Computed values

Calculations on TaNbW10 in P-1 with r2SCAN meta-GGA (remark: without LO-TO splitting) yield an ω_max(Γ) of 256 cm^-1.
With DFT (PBEsol), we obtain for Hg3S2Se in P-4m2 (remark: without LO-TO splitting) an ω_max(Γ) of 262 cm^-1.
With DFT (PBEsol), we obtain for Ga3AlAs3Sb in R3m (remark: without LO-TO splitting) an ω_max(Γ) of 336 cm^-1.
Calculations on C₂CoLu in Amm2, orthorhombic with r2SCAN meta-GGA (remark: doubtful: the differences between the cells may be largely numerical noise or rounding; without LO-TO splitting) yield an ω_max(Γ) of 1331 cm^-1.
With DFT (PBEsol), we obtain for GeHf₂N in P6₃/mmc, hexagonal (under biaxial strain of +2.4% in the (0001) plane) (remark: without LO-TO splitting) an ω_max(Γ) of 517 cm^-1.
With rigid-ion Morse (force field), we obtain for wurtzite zinc oxide in P6₃mc, hexagonal (remark: without LO-TO splitting) an ω_max(Γ) of 658 cm^-1. In the lab, ZnO (P63mc) shows a highest zone-centre phonon of 551.7 cm⁻¹ (single crystal, 10 K, inelastic neutron scattering).
With HSE06 hybrid DFT, we obtain for As₂LuO₈Sc in I4̄m2, tetragonal (remark: without LO-TO splitting) an ω_max(Γ) of 932 cm^-1.
With DFT-LDA, we obtain for Ge2STe in R3m (at 2 GPa) (remark: without LO-TO splitting) an ω_max(Γ) of 214 cm^-1.
Calculations on CsRbSZn in F4̄3m, cubic with DFT (PBEsol) (remark: without LO-TO splitting) yield an ω_max(Γ) of 112 cm^-1.
Calculations on Cd3ZnSe4 in R3m (at 2 GPa) with DFT (PBEsol) (remark: without LO-TO splitting) yield an ω_max(Γ) of 231 cm^-1.
Calculations on BaPdSnSi2 in I4mm with PET-OMAD-S (machine-learned potential) (remark: without LO-TO splitting) yield an ω_max(Γ) of 278 cm^-1.
Calculations on hexagonal lithium peroxide (under biaxial strain of +1.6% in the (101̄0) plane) with DFT (PBEsol) (remark: without LO-TO splitting) yield an ω_max(Γ) of 819 cm^-1. Experiment gives unstrained LiO (P63/mmc) a highest zone-centre phonon of 790 cm⁻¹ (powder, Raman).
With r2SCAN meta-GGA, we obtain for HfIn₄V₂ in I4/mmm, tetragonal (remark: without LO-TO splitting) an ω_max(Γ) of 263 cm^-1.
Calculations on Cs2NaZnF6 in Fm-3m (at 8 GPa) with SevenNet-l3i5 (machine-learned potential) (remark: without LO-TO splitting) yield an ω_max(Γ) of 431 cm^-1.
Calculations on Al₃Cu₃Rh₂ in P6̄2m, hexagonal with SevenNet-l3i5 (machine-learned potential) (remark: without LO-TO splitting) yield an ω_max(Γ) of 376 cm^-1.
Calculations on Sr2IrH5 in I4mm with N12-SX (remark: without LO-TO splitting) yield an ω_max(Γ) of 2025 cm^-1.
Calculations on RuRh2Pt in I-4m2 with DFT (PBEsol) (remark: without LO-TO splitting) yield an ω_max(Γ) of 222 cm^-1.
Calculations on BeCd3Se2Te2 in Pmm2 (on the lattice of BeMg3Se2Te2) with DFT (PBEsol) (remark: without LO-TO splitting) yield an ω_max(Γ) of 451 cm^-1.
With MACE-MPA-0 (machine-learned potential), we obtain for N₃TiVZr in Imm2, orthorhombic (remark: without LO-TO splitting) an ω_max(Γ) of 530 cm^-1.
With PET-OMAD-S (machine-learned potential), we obtain for Mg₂S₃TeZn₂ in P3m1, trigonal (remark: without LO-TO splitting) an ω_max(Γ) of 386 cm^-1.
With DFT (PBEsol), we obtain for GaIn₃Mg₂Pd₆ in Cmmm, orthorhombic (remark: without LO-TO splitting) an ω_max(Γ) of 285 cm^-1.
With DFT (PBEsol), we obtain for AsAu₂Ba₄P in P2/m, monoclinic (remark: without LO-TO splitting) an ω_max(Γ) of 191 cm^-1.
With rev-vdW-DF2, we obtain for Br₂IK in P6₃/mmc, hexagonal (remark: without LO-TO splitting) an ω_max(Γ) of 200 cm^-1.
With DFT (PBEsol), we obtain for Ba2Au4ZnGaIn2 in C222 (remark: without LO-TO splitting) an ω_max(Γ) of 157 cm^-1.